- orthorhombic HfRbF5 [P212121]: r²SCAN magnetic moment per atom 0.00 μB per atom
- MgZr2C [P63/mmc]: r²SCAN site magnetic moment (max.) 0.02 μB, net magnetization 0.02 T, magnitude of the spin polarisation P at the Fermi energy 17 %
- monoclinic Ra2PbB2O6 [C2/m], temperature: 300, carriers: holes, doping: 19: r2SCAN's bands with HSE06's correction to the gap (with spin-orbit coupling) calculated band gap with SOC 3.72 eV
- orthorhombic HgCuSeBr [Pmma]: HSE calculated minimum vertical gap between the valence and conduction bands 1.81 eV
- trigonal Y2CI2 [P-3m1]: HSE06+D3 E_f -1.22 eV atom⁻¹
- tetragonal Zn2GeSiSb4 [I-4]: r²SCAN optical permittivity ε_opt 16.03
- trigonal CeCa2O2F4 [P-3m1]: HSE calculated energy band gap 3.97 eV
- hexagonal Th3Si3BH2 [P-62m]: r²SCAN calculated energy band gap 0.00 eV
- orthorhombic SnS [Ama2]: r2SCAN, averaged at 300 K average hole effective mass 0.16 m_e [experiment: SnS (orthorhombic, Pnma): hole mass = 0.95 m_e (density-of-states)]
- tetragonal AgNaO [I4/mmm]: r2SCAN+rVV10 V/N 16.7 A^3/atom [experiment: volume = 17.43 Å³/atom (diffraction)]
- cubic AuAg3Br4 [Pm-3m]: r2SCAN+rVV10 magnetic moment per atom 0.00 μB per atom
- montroydite (HgO) [Pnma]: r²SCAN mean effective mass m* of the heavier charge carrier 1.37 m_e
- tetragonal YOCl [P4/nmm]: r²SCAN theoretical density 4.59 g/cm^3, E_hull (compound itself excluded from the hull) 17 meV atom⁻¹, cohesive energy (E_coh) 6.18 eV atom⁻¹
- rhombohedral MgLiN [R-3m]: r²SCAN theoretical density 2.43 g/cm^3, E_hull (compound itself excluded from the hull) 43 meV atom⁻¹, cohesive energy (E_coh) 3.43 eV atom⁻¹ [experiment: MgLiN (antifluorite type): density = 2.41 g/cm³]
- HoRu2P2 [I4/mmm]: r²SCAN V/N 15.4 A^3/atom
- CaB2C4 [Amm2]: r2SCAN+rVV10 magnetic moment per atom 0.00 μB per atom
- RbAuSe [Cmcm]: r2SCAN+rVV10 magnetic moment per atom 0.00 μB per atom
- Zr3P2Te [P63/mmc], wavelength: 633, thickness: 10: GGA-PBEsol yellowness (b*) 14, C* 16, flat-surface solar absorptance 38 %, T_vis (daylight, 10 nm thick film) 38 %, energy width of the hyperbolic regime 0.00 eV, reflectance difference between polarizations at 633 nm 6 points
- trigonal HgAsO3 [P-31m]: r2SCAN+rVV10, averaged at 300 K average hole effective mass 0.79 m_e
- trigonal ScYSe2 [P-3m1]: r²SCAN energy width of the hyperbolic regime 0.00 eV, C* 38, CIELAB L* 67, CIELAB a* 8, yellowness (b*) 37, lowest principal plasma energy 3.29 eV
- HfPtSn [F-43m]: DD-r2SCANH with spin-orbit coupling calculated energy band gap 1.19 eV
- orthorhombic SnTiO4 [Cmm2], window: 120 400: r²SCAN frequency of the most intense Raman mode in the 120–400 cm⁻¹ range 139 1/cm, absolute Raman efficiency of the dominant line in the 120–400 cm⁻¹ window 1636.3 10⁻⁹ per cm and steradian, combined scattering efficiency of all Raman peaks from 120 to 400 cm⁻¹ (longitudinal optical phonons omitted) 2714.5 10⁻⁹ per cm and steradian, integrated intensity of the strongest Raman peak between 120 and 400 cm⁻¹ relative to the total above 50 cm⁻¹ (LO modes excluded) 53 %, maximum zone-center phonon frequency without the nonanalytic correction 792 1/cm
- AcCl3 [P63/m]: r2SCAN, on the structure from r2SCAN+rVV10, of the electrons alone r2SCAN refractive index 1.807, Δn (r2SCAN) 0.063
- cubic Sn3InCo4Pa4 [P-43m]: r²SCAN theoretical density 10.62 g/cm^3, E_hull (compound itself excluded from the hull) 48 meV atom⁻¹, cohesive energy (E_coh) 5.03 eV atom⁻¹, density of states at the Fermi energy 0.61 per eV per atom